Computed values

1. Na$_{6}$In$_{2}$As$_{3}$P (space group No. 8): DFT-r2SCAN (remark: without LO-TO splitting) highest zone-center phonon frequency 268 cm⁻¹
2. Sr$_{2}$CdSb$_{2}$ (space group No. 36), +1% uniaxial strain parallel to [001]: DFT-HSE06 longest distance from Sb to its first shell of neighbours 3.442 Å, mean transverse strain -0.233 %
3. BaYZn$_{2}$Ge$_{2}$ (space group No. 164): DFT-PBEsol elastic constant C33 83.46 GPa, elastic constant C44 39.78 GPa, Drude plasma energy (mean over directions) 3.477 eV, Drude plasma energy (in the basal plane) 4.005 eV, Drude plasma energy (along c) 2.045 eV, resistivity times mean free path, ρλ (mean over directions) 17.56 10⁻¹⁶ Ω m²
4. In$_{3}$Sn (space group No. 139): DFT (LDA) volume 25 Å³ per atom
5. CoAuAg$_{2}$ (space group No. 160): DFT-PBEsol density 12.76 g/cm³, mean distance to the nearest neighbour 2.697 Å, lattice constant a 2.796 Å, lattice constant c 27.19 Å, mean distance from the Co site to its 12 nearest neighbours 2.732 Å
6. Na$_{6}$OTe$_{2}$ (space group No. 225): N12 formation energy -0.8 eV per atom
7. CsAuSe (space group Cmcm): MS2 volume 37 Å³ per atom [experiment: volume 35.34 Å³/atom (diffraction)]
8. HfTi$_{2}$GaB (space group No. 123): DFT-r2SCAN density 7.239 g/cm³, mean distance to the nearest neighbour 2.329 Å, lattice constant a 4.262 Å, lattice constant c 4.480 Å, mean distance from the Ga site to its 12 nearest neighbours 3.066 Å